First-principles data

AlAg(10-10) (P-6m2) was studied in DFT-r2SCAN, where its r²SCAN adsorption energy of H<sub>2</sub>O equals -0.52 eV, its r²SCAN adsorption energy of NH<sub>3</sub> equals -0.84 eV and its r2SCAN adsorption energy difference (H<sub>2</sub>O minus NH<sub>3</sub>) equals 0.322 eV.
Within the Bethe-Salpeter equation (on r2SCAN's bands), MoPt<sub>8</sub>Ba<sub>8</sub>Te<sub>7</sub>O<sub>48</sub> (P312) (gap: G0W0) is found to have an E<sub>b</sub>^BSE (lowest singlet exciton) of 1.251 eV and a ΔE<sub>ST</sub> of 206.9 meV.
Within GIPAW in r2SCAN-L, on the structure from r2SCAN0, Sn<sub>8</sub>TiHf<sub>7</sub>F<sub>48</sub> (Fm-3m) (element: F) is found to have a ⟨δ(¹⁹F)⟩ of -11 ppm and a largest ¹⁹F CSA span (Ω) of 508 ppm.
F<sub>i</sub> in Mn<sub>5</sub>GeSi<sub>2</sub> (Amm2) was studied in DFT-r2SCAN, where its binding energy E<sub>b</sub> of one inserted F atom equals 2.56 eV, its relaxation volume of one F interstitial equals 9.5 Å3 and its difference in total cell magnetic moment (with minus without one interstitial F atom) equals 1.53 μ_B.
Within DFT-r2SCAN, KCu2NbSe4 (Ama2) is found to have an average volume per atom of 26.2 Å^3/atom. In the lab, it shows a volume of 25.42 Å³/atom (diffraction).
Ruddlesden–Popper Ti<sub>3</sub>Sr<sub>4</sub>O<sub>10</sub> was studied in r2SCANh, where its computed E<sub>g</sub>^dir equals 3.46 eV, its density equals 5.10 g/cc and its E<sub>hull</sub> (compound itself excluded from the hull) equals -1 meV per atom.
CaSiO<sub>3</sub> (P2<sub>1</sub>/c) was studied in DFT-r2SCAN, where its bulk elastic modulus equals 99 GPa. When CaSiO3 (cubic perovskite, Pm-3m) is measured, the bulk modulus is 232 GPa (extrapolated to zero pressure, with K' = 4.8, multiple-anvil P-V-T).
The (001) surface of Cu2CdGeS4 (I-42m) was studied in DFT-r2SCAN, where its surface formation energy equals 0.38 J/m².
Within DFT-r2SCAN, Zr<sub>3</sub>YN<sub>4</sub> (C2/m) is found to have a bulk elastic modulus of 237 GPa.
V6GaSn (Pm-3) was studied in DFT-r2SCAN, where its modulus of elasticity in shear equals 72 GPa and its Young's modulus equals 182 GPa.
Within DFT-r2SCAN, Zn<sub>4</sub>KSb<sub>3</sub>O<sub>12</sub> (R3) is found to have an average volume per atom of 12.6 Å^3/atom. Measurements on it find a volume of 12.44 Å³/atom (293 K, diffraction).
Rh7In3 (P21/m) was studied in DFT-r2SCAN, where its average volume per atom equals 15.5 Å^3/atom.
Within the study of a defect (r2SCAN, against HSE06's band edges), a vanadium atom occupying an Y lattice site in Al<sub>3</sub>YN<sub>4</sub> (Cm) is found to have a defect formation energy for a midgap Fermi level, minimized over the allowed atomic chemical potentials of -1.50 eV.
ω-WB<sub>2</sub> was studied in DFT-r2SCAN, where its average volume per atom equals 9.1 Å^3/atom. Measurements on it find a volume of 8.91 Å³/atom (diffraction).
Within RPBE, Co<sub>4</sub>Fe(121) (I4/m) (slab: large) is found to have a RPBE-calculated hydrogen adsorption energy ΔE_H* of -0.47 eV, a RPBE-calculated nitrogen adsorption energy ΔE_N* of -0.31 eV and a RPBE adsorption energy difference E<sub>ads</sub>(H) − E<sub>ads</sub>(N) of -0.162 eV.
Ga<sub>3</sub>IrTi<sub>2</sub>(11-20) (P6<sub>3</sub>/mmc) (slab: large) was studied in DFT-r2SCAN, where its r²SCAN adsorption energy of OH equals -1.65 eV.
Within DFT-HSE06, GeSi<sub>2</sub>O<sub>6</sub> (C2/c) is found to have a net magnetization of 0.00 μB/atom.
Ni<sub>21</sub>La<sub>2</sub>B<sub>6</sub>(111) (Fm-3m) was studied in DFT-r2SCAN, where its surface formation energy equals 1.77 J/m².
Zn4Cr3Sb(P2O7)4 (P1) was studied in r2SCAN+U, where its formation energy equals -2.22 eV atom⁻¹.
Within r2SCAN+U, Mo<sub>16</sub>PdMg<sub>7</sub>O<sub>32</sub> (I-42m) is found to have a net magnetization of 0.00 μB/atom.
SnCa<sub>3</sub>Te<sub>4</sub> (P4/mmm) was studied in DFT-PBEsol, where its net magnetization equals 0.00 μB/atom.
Within DFT-r2SCAN, Pd<sub>8</sub>Cr(301) (I4/mmm) (remark: on (301), S next to Cr and Pd, H to Pd) is found to have a dissociative chemisorption energy of H<sub>2</sub>S with fragments on neighbouring sites at the r²SCAN level of -1.94 eV.
Within DFT-HSE06, Ta<sub>3</sub>O<sub>6</sub>N (Cm) is found to have a computed VBM–CBM gap of 3.18 eV.
V<sub>Pb</sub><sup>0</sup> in SnTi<sub>2</sub>PbO<sub>6</sub> (Amm2) was studied in DFT-r2SCAN, where its change in net magnetic moment per vacancy equals 0.00 μ_B.